Simulation summary

Sn₃NaK₃Se₈ in P4/nbm, no. 125; r2SCAN+rVV10; volume per atom: 30.0 Å^3/atom
rock-salt manganese monoxide; PBE0; volume per atom: 10.9 Å^3/atom; vs observed: volume = 10.98 Å³/atom (diffraction)
Pb₂RbBr₅ in I4/mcm, no. 140; B3LYP; volume per atom: 37.6 Å^3/atom; vs observed: volume = 32.05 Å³/atom (diffraction)
half-Heusler hafnium nickel stannide; HSEsol; volume per atom: 18.2 Å^3/atom; vs observed: volume = 18.76 Å³/atom (diffraction)
β-silver(I) telluride in P2₁/c, no. 14; BLYP (remark: it relaxed far from the starting structure); volume per atom: 60.6 Å^3/atom; vs observed: volume = 22.56 Å³/atom (297 K, diffraction)
alpha-tetraphosphorus trisulfide; PET-OMat (a learned potential that was trained on PBE), at its own relaxed structure and not DFT's; volume per atom: 32.9 Å^3/atom; vs observed: volume = 24.29 Å³/atom (diffraction)
delafossite CrPdO₂; BEEF-vdW; volume per atom: 11.7 Å^3/atom
brannerite-type magnesium metavanadate; r2SCAN; volume per atom: 11.2 Å^3/atom; vs observed: volume = 11.28 Å³/atom (diffraction)